Compound & Space group & experiment & Method & Remark & Atomic volume [Å³ per atom] \\
\hline
Cd4P2I3 & Pbca & volume = 28.83 Å³/atom (diffraction) & DFT (LDA) & - & 27.2 \\
FeB-type TiSi & - & - & optB88-vdW & - & 15.0 \\
CsCl-type CoZr & - & volume = 16.09 Å³/atom (diffraction) & AM05 & - & 15.4 \\
Laves phase Bi2Cs & Fd-3m & - & optB88-vdW & - & 38.7 \\
Heusler AlZrNi2 & - & - & B3LYP & - & 14.5 \\
Tl2Hg3S4 & C2/c & volume = 25.07 Å³/atom (293 K, diffraction) & HSE06+D3 & - & 24.6 \\
L10 HgPt & - & volume = 16.88 Å³/atom (diffraction) & DFT (LDA) & - & 16.7 \\
PrB6 & Pm-3m & volume = 10.00 Å³/atom (diffraction) & MS2 & - & 10.0 \\
NiSO4·H2O & C2/c & volume = 9.50 Å³/atom (diffraction) & revPBE+D3 & D3 may have made this false & 9.8 \\
KAg11V4O16 & Pbca & - & DFT (LDA) & - & 13.2 \\
MnGeO3 & Pbca & volume = 12.07 Å³/atom (diffraction) & optB86b-vdW & - & 12.2 \\
bixbyite In2O3 & - & volume = 12.94 Å³/atom (diffraction) & PET-OMATPES (a learned potential that was trained on r2SCAN), at its own relaxed structure and not DFT's & - & 13.2 \\